Computed values

Formula; Symmetry; Case; Functional; Remark; Result; measured
InBPAs; Pmm2; -; r2SCAN; doubtful; DOS within ~0.2 eV of EF 0.021 states/eV per atom; -
wurtzite InP; -; -; PBEsol; -; "a 4.149 Å; unit-cell parameter c 6.811 Å; mass density 4.768 g cm⁻³; average distance from each atom to its closest neighbor 2.543 Å; smallest first-neighbour distance of phosphorus 2.543 Å; maximum distance from P to its first-shell neighbors 2.551 Å"; "InP (P63mc): a = 4.142, c = 6.801 Å (nanostructure, X-ray diffraction); InP (cubic, F-43m): density = 4.81 g/cm³ (300 K)"
AgTlI2; I4/mcm; biaxial ε∥ = +1%, (001) plane; PBEsol; -; softest optical mode frequency at q = 0 (negative if unstable) 17.30 1/cm; -
In2Ga2SeTe3; Fmm2; under biaxial strain of -2.25% in the (001) plane, other dimensions fixed; LDA; -; theoretical Eg 0.00 eV; -